Calculations on TaBiK₂O₆ in Fm-3m with HSE06 yield a volume per atom of 13.4 Å3/atom.
With r2SCAN, we obtain for Ni₈Co in I4/mmm a volume per atom of 10.5 Å3/atom.
With r2SCAN, we obtain for Li2CdAl in F-43m a volume per atom of 16.9 Å3/atom.
Calculations on Ga₅Zn₅SbAs₄S₅ in Pmm2 with r2SCAN yield a volume per atom of 21.7 Å3/atom.
Calculations on LuGdO₃ in R3c with r2SCAN yield a volume per atom of 14.3 Å3/atom.
Calculations on Ta₂BeSiO₈ in I-4m2 with HSE06 yield a volume per atom of 9.8 Å3/atom.
Calculations on 1T-NbTe2 in P-3m1 with vdW-DF-cx yield a volume per atom of 25.7 Å3/atom. Experimentally, NbTe2 (C2/m) has a volume of 26.20 Å³/atom (diffraction).
With r2SCAN, we obtain for BaSnTeO6 in P312 a volume per atom of 15.9 Å3/atom.
Calculations on InGeSiAs in Pmn2₁ with r2SCAN+rVV10 yield a volume per atom of 24.3 Å3/atom.
With HSE06+D3, we obtain for Ga₂As₂H₂ICl in R3m a volume per atom of 22.3 Å3/atom.
Calculations on MgW3O8 in P-1 with r2SCAN yield a volume per atom of 11.0 Å3/atom.
Calculations on Sc₂MgO₄ in Imma with r2SCAN yield a volume per atom of 11.8 Å3/atom.
Calculations on Nd₃Ba₃NaSi₆O₂₀ in Ama2 with r2SCAN yield a volume per atom of 15.3 Å3/atom.
With r2SCANh, we obtain for ordered GeTe₀.₅Se₀.₅ in R3m a volume per atom of 26.1 Å3/atom.
Calculations on GaHg₂CuTe₄ in P-42m with r2SCAN+rVV10 yield a volume per atom of 30.6 Å3/atom.
With r2SCAN+U, we obtain for Pt₃MnO₆ in Cmmm a volume per atom of 11.4 Å3/atom.
With r2SCAN, we obtain for Th₂CO₂ in P-3m1 a volume per atom of 16.7 Å3/atom.
Calculations on AuCo₃Fe₈ in P4/mmm with r2SCAN yield a volume per atom of 12.1 Å3/atom.
With r2SCANh, we obtain for VCuCs₂O₅ in P2₁/m a volume per atom of 20.1 Å3/atom.
With r2SCAN+rVV10, we obtain for As2Se3 in Pnma a volume per atom of 24.9 Å3/atom. Experimentally, As2Se3 (P21/c) has a volume of 25.62 Å³/atom (diffraction).
Calculations on Na2MgGeTe4 in I-4 with r2SCAN yield a volume per atom of 35.1 Å3/atom.
Calculations on Zn₂BeGeP₂Se₂ in P-4m2 with r2SCAN yield a volume per atom of 19.9 Å3/atom.
Calculations on AgTe5 in Cmcm with rev-vdW-DF2 yield a volume per atom of 29.7 Å3/atom.
With r2SCAN, we obtain for MoPbCaSrO₆ in Pc a volume per atom of 14.2 Å3/atom.